## Al2CoNi (space group P4/mmm, No. 123), lattice parameters set to RuCoAl2 values
DFT-PBEsol results
remark: without LO-TO splitting
highest zone-center phonon frequency: 356 cm⁻¹

## Ge3C (space group P-4m2)
PET-OMAD-S (machine-learned potential) results
remark: without LO-TO splitting
highest zone-center phonon frequency: 564 cm⁻¹

## ordered PbS0.5Se0.5 (space group R-3m, No. 166), at 4.5 GPa
DFT (LDA) results
remark: without LO-TO splitting
highest zone-center phonon frequency: 216 cm⁻¹

## SnCdS2 (space group P4mm, No. 99)
DFT (LDA) results
remark: without LO-TO splitting
highest zone-center phonon frequency: 295 cm⁻¹

## BiSb (space group R3m, No. 160), +1.5% [0001] uniaxial strain
DFT-PBEsol results
remark: without LO-TO splitting
highest zone-center phonon frequency: 126 cm⁻¹

## SnPb3S4 (space group Cmmm), at 2 GPa
DFT-PBEsol results
remark: without LO-TO splitting
highest zone-center phonon frequency: 251 cm⁻¹

## MgCaH4 (space group P21/m, No. 11), under biaxial strain of -2.25% in the (010) plane
DFT-PBE results
remark: without LO-TO splitting
highest zone-center phonon frequency: 1379 cm⁻¹

## 4H-SiC (space group P63mc), +1.6% biaxial strain in the (0001) plane
DFT-PBE results
remark: without LO-TO splitting
highest zone-center phonon frequency: 880 cm⁻¹
measured: unstrained SiC (3C (zinc blende), F-43m): highest zone-centre phonon = 797.5 cm⁻¹ (292 K, FTIR reflectance)

## AlCuCl4 (space group P-42c, No. 112)
DFT-PBEsol results
remark: without LO-TO splitting
highest zone-center phonon frequency: 500 cm⁻¹

## InGaTe2 (space group I4/mcm), +1.2% biaxial strain in the (001) plane
DFT-PBE results
remark: without LO-TO splitting
highest zone-center phonon frequency: 228 cm⁻¹

## Ag2S (space group Cmcm, No. 63), under biaxial strain of -1% in the (001) plane
RPBE results
remark: without LO-TO splitting
highest zone-center phonon frequency: 283 cm⁻¹

## LiAsNF (space group R3m)
PBE+D3(BJ) results
remark: without LO-TO splitting
highest zone-center phonon frequency: 614 cm⁻¹

## ScAsSe2Te, two-dimensional structure
DFT-PBE results
remark: doubtful: differences from other cells or methods may come from unequal k-meshes, smearings or other settings; without LO-TO splitting
highest zone-center phonon frequency: 253 cm⁻¹

## Co4WTa (space group F-43m, No. 216)
MACE-MPA-0 (machine-learned potential) results
remark: without LO-TO splitting
highest zone-center phonon frequency: 344 cm⁻¹

## Fe2TaW (space group Fm-3m, No. 225)
SevenNet-l3i5 (machine-learned potential) results
remark: without LO-TO splitting
highest zone-center phonon frequency: 134 cm⁻¹

## BCT-ZnO, ε_biax = +3% in the (001) plane, all other strains zero
DFT-PBEsol results
remark: without LO-TO splitting
highest zone-center phonon frequency: 536 cm⁻¹
measured: ZnO (P63mc): highest zone-centre phonon = 552 cm⁻¹ (the silent B1 mode, at 10 K, by inelastic neutron scattering, on a single crystal)

## AuPt3 (space group Pm-3m, No. 221)
PET-OMat-S (machine-learned potential) results
remark: without LO-TO splitting
highest zone-center phonon frequency: 170 cm⁻¹

## ordered Cd0.75Zn0.25S (space group P3m1, No. 156)
DFT-PBE results
remark: without LO-TO splitting
highest zone-center phonon frequency: 309 cm⁻¹

## LiIn (space group Fd-3m)
MACE-MPA-0 (machine-learned potential) results
remark: without LO-TO splitting
highest zone-center phonon frequency: 263 cm⁻¹

## TaScO4 (space group Pnc2, No. 30), -1.6% [001] uniaxial strain
MACE-MPA-0 (machine-learned potential) results
remark: without LO-TO splitting
highest zone-center phonon frequency: 829 cm⁻¹

## PbO-type FeSe
rVV10 results
remark: not the ground state; doubtful; without LO-TO splitting
highest zone-center phonon frequency: 319 cm⁻¹

## δ′-NbN (space group P63/mmc), +2% uniaxial strain along [0001]
PET-OMAD-S (machine-learned potential) results
remark: without LO-TO splitting
highest zone-center phonon frequency: 641 cm⁻¹

## TaSTe, two-dimensional structure, biaxial in-plane strain ε = +4%
SevenNet-0 (machine-learned potential) results
remark: without LO-TO splitting
highest zone-center phonon frequency: 238 cm⁻¹

## IrRuSi4 (space group R-3m, No. 166)
PET-OMat-S (machine-learned potential) results
remark: doubtful: it relaxed to a cell whose proportions differ from the given one's by over 8%; without LO-TO splitting
highest zone-center phonon frequency: 347 cm⁻¹